Computed values

| Formula | Symmetry | Case | Method | Result | observed |
|---|---|---|---|---|---|
| Hf9ScN12 | C2/m, monoclinic | slab: large | RPBE | RPBE ΔE_ads(*H) -0.10 eV | - |
| trigonal NbLiO3(11-23) surface | - | - | r²SCAN | surface formation energy 1.18 J m⁻² | - |
| Cu2NiLa2 | Cmcm, orthorhombic | - | r²SCAN | mean atomic volume 21.7 Å³/atom | - |
| BiTl | Cmcm, orthorhombic | - | a learned potential, on a structure that the potential relaxed and DFT didn't | mean atomic volume of the structure optimised with a machine-learned potential and not with DFT 30.19 Å³/atom; MLIP formation energy (MLIP-relaxed structure, no DFT relaxation) -0.019 eV/atom; ΔE_MLIP vs. competing phases (MLIP-relaxed, not DFT-relaxed) 14 meV atom⁻¹ | - |
| Cs2Rb3Na2Ag8V5O20 | I222 | - | r2SCAN+rVV10 | conduction-band density of states effective mass 1.62 m_e; m*_DOS,h 2.22 m_e; smallest vertical gap to the next band up among states near the conduction band edge 0.01 eV; lightest principal electron mass 0.89 m_e; largest principal value of the conduction-band effective mass tensor 5.54 m_e; abs(Ec↑ − Ec↓) 0.00 eV | - |
| tetragonal Pt2Si | - | - | r²SCAN | bulk elastic modulus 228 GPa | - |
| Al3Rb6H4F11 | P-42m, tetragonal | - | r²SCAN | density ρ 3.10 g/cm^3; atomization energy per atom 4.08 eV/atom | - |
| CuGeAsS | R3m, rhombohedral | - | r²SCAN | density ρ 5.04 g/cm^3; signed distance to the hull of all other phases (positive above) -18 meV atom⁻¹; atomization energy per atom 3.66 eV/atom | - |
| LiZn8GaSe2S8 | P21 | - | r²SCAN | density ρ 4.16 g/cm^3; signed distance to the hull of all other phases (positive above) 17 meV atom⁻¹; atomization energy per atom 3.22 eV/atom | - |
| WBe3N4 | Pnma, orthorhombic | - | r²SCAN | magnetic moment 0.00 μB per atom | - |
| ordered CdTe0.125S1.875 | R3, rhombohedral | - | r2SCAN+rVV10 | magnetic moment 0.00 μB per atom | - |
| MoN2(0001) surface | P-6m2, hexagonal | - | r²SCAN | work function 6.73 eV | - |
| SnCsGeSiP3 | C2/m, monoclinic | - | HSE06 | calculated band gap 1.87 eV | - |
| CsRh4Zn2As2 | P4/mmm | - | r2SCAN+rVV10 | bulk elastic modulus 71 GPa | - |
| Cu2Mg8S9 | P-31m | - | r2SCAN+rVV10 | magnetic moment 0.00 μB per atom | - |
| TaHfN3 | R3c, rhombohedral | neutral vacancy on the nitrogen sublattice (V_N) | r²SCAN | vacancy-induced Δμ_tot 0.00 μ_B | - |
| C15b Cu5Zr(1 1 0) surface | - | - | r²SCAN | adsorption energy of intact CH4 (r²SCAN) -0.13 eV | - |
| GaCuTeSe | I212121, orthorhombic | - | r2SCAN+rVV10 | ΔEf -0.42 eV/atom | - |
| InLaSb | P4/nmm, tetragonal | - | r2SCAN+rVV10 | mean specific surface energy of the Wulff polyhedron 0.59 J m⁻²; flatness of the minimum-surface-energy crystal shape 1.26; elongation of the equilibrium crystal shape 1; sphericity of the equilibrium crystal shape 0.84; nanoparticle formation energy (size 5 nm) -0.800 eV/atom | - |
| BiSnTh2SrSb | P3m1, trigonal | - | r2SCAN+rVV10 | mean atomic volume 34.7 Å³/atom | - |
| Cu2SiS3 | Cmc21, orthorhombic | - | r²SCAN | ΔEf -0.52 eV/atom | - |
| AlRuY2(3 1 0) surface | Fm-3m, cubic | - | r²SCAN | surface formation energy 1.29 J m⁻² | - |
| WCrO6 | P21/c, monoclinic | - | r2SCAN+rVV10 | rigidity modulus 21 GPa; modulus of elasticity 53 GPa | - |
| RhGaO3 | P63/mmc, hexagonal | zinc-on-gallium substitution (Zn_Ga) | the study of a defect (r2SCAN, against HSE06's band edges) | E_form (mid-gap Fermi level, growth conditions favoring the defect) 0.29 eV | - |
| Hf3Sc4O12(1 1 1) surface | P-1, triclinic | - | r²SCAN | adsorption energy of intact H2 (r²SCAN) -0.10 eV | - |
| Nb2Ba4O9(10-11) surface | P321, trigonal | - | r²SCAN | surface formation energy 0.72 J m⁻² | - |
| GaInO3 | R-3, rhombohedral | - | HSE06 | mean atomic volume 11.1 Å³/atom | GaInO3 (P63/mmc): volume 11.42 Å³/atom (diffraction) |
| Ti2W3N5 | Ama2 | - | r²SCAN | bulk elastic modulus 368 GPa | - |
| ZnMg2(2-1-11) surface | P-3, trigonal | - | r²SCAN | surface formation energy 0.76 J m⁻² | - |
| CrSi11O25 | C2, monoclinic | - | HSE06 | calculated direct gap Eg^dir 4.25 eV | - |
| CsCuTiSeS2 | Pnma | - | r2SCAN+rVV10 | bulk elastic modulus 34 GPa | - |
| Li3BiW4O16 | P2/c | - | r2SCAN+U | density ρ 7.36 g/cm^3 | - |